rigid-ion Morse (force field) gives ZrGeO4 in P4/nbm a volume of 10.4 Å³ per atom. As measured, ZrGeO4 (I41/a) has a volume of 10.41 Å³/atom (diffraction).